Computed values

1. InGa2Al2As5 (space group Cm), (010) surface, 4.1 Å film: hybrid DFT (HSE06) ionisation energy 5.8 eV
2. ordered Sb2Se0.25S2.75 (space group Pm): r²SCAN+D3(BJ) harmonic average of the effective mass of holes over crystal directions 0.855 mₑ
3. r-BN (space group R3m), sheet, 5 monolayers: rSCAN theoretical E_gap 4.4 eV; vs experiment: BN (R3m): optical gap 6.15 eV (film, 1 layer, 4 K, deep-UV reflectance contrast)
4. Ti2CSn MAX phase, vanadium substitutional on titanium, (0001) biaxial strain ε∥ = +1.6% (ordered-cell indexing), 1 of 16 sublattice sites: DFT-PBEsol (remark: doubtful) substitution energy 0.9 eV
5. ordered Ge0.5Si0.5O2(1 1 0) surface (space group C2221), 10.1-Å-thick slab: DFT-PBE theoretical minimum direct energy gap 3.933 eV
6. CsCl-type CoAl(1 1 0) surface, 22.2-Å-thick slab: PET-OMat-S (machine-learned potential) surface energy 2.1 J/m²
7. ordered Na0.75Li0.25C (space group Pmm2): DFT-PBE (remark: doubtful) harmonic average of the effective mass of holes over crystal directions 2.101 mₑ
8. InGaAsBi (space group R3m), Zn substituting for In, 1 in 7: DFT-PBE (remark: doubtful: it includes the strain energy of another functional's geometry) substitution energy 0.2 eV
9. InGaAlN3(0 0 1) surface (space group P21), 4.9-Å-thick slab: HSE06@PBE ionisation energy 6.7 eV
10. ordered Sn0.5Si0.5O2(1 0 0) surface (space group I-4), 5.3-Å-thick slab: MACE-MPA-0 (machine-learned potential) surface energy 0.6 J/m²
11. VGe3 (space group Pm-3n): DFT-PBE DOS within ~0.4 eV of EF 0.636 states/eV per atom, spin polarization ratio near the Fermi energy -9.65 %, largest local spin magnetic moment μ_spin 1.463 μB
12. In, (001) film, about 13 Å thick: rSCAN (remark: doubtful) DOS within ~0.2 eV of EF 0.304 states/eV per atom
13. MgZnSi2O6 (space group R3), V substituting for Si (site 1 of 2), 1 in 8: DFT-PBEsol substitution energy 1.7 eV
14. Sn3GeO8 (space group Cmmm): DFT-PBE theoretical max. energy gap near EF 0.752 eV, theoretical E_gap (HOMO-LUMO) 0.752 eV
15. CdSe, (110) film, about 9 Å thick: WC electron affinity (EA) 4.4 eV
16. YScAl2N4 (space group I-4m2): DFT (LDA) enthalpy of formation -1.7 eV/atom
17. WMo2(0 1 0) surface (space group C2/m), 6.6-Å-thick slab: vdW-DF2 (remark: doubtful: it includes the strain energy of another functional's geometry) surface energy 2.6 J/m²
18. MnFe2Ni3(1 1 0) surface (space group Pmmm), 6.1-Å-thick slab: DFT-PBEsol DOS within ~0.2 eV of EF 0.996 states/eV per atom, spin polarization ratio near the Fermi energy -34.64 %, largest local spin magnetic moment μ_spin 3.527 μB
19. rock salt ScN(1 1 0) surface (space group Fm-3m), 9.5-Å-thick slab: RPBE (remark: doubtful: it includes the strain energy of another functional's geometry) surface energy 2.6 J/m²
20. AlGa3B2P6 (space group Pm): PW91 theoretical E_gap 0.9 eV
21. NiCu2Al (space group R-3m), (11-20) surface, 6.5 Å film: DFT-PBEsol work function 4.5 eV
22. PbSnNF (space group Pmm2), sheet, 3 monolayers: rev-vdW-DF2 cleavage energy 0.7 J/m²
23. CsCl-type ScAg(1 1 0) surface, 12.2-Å-thick slab: MACE-MPA-0 (machine-learned potential) surface energy 1.1 J/m²
24. InSe (space group Pnnm), phosphorus substitutional on selenium (P_Se), 1 in every 16 substituted: optB88-vdW (remark: doubtful) theoretical E_gap (HOMO-LUMO) 0.000 eV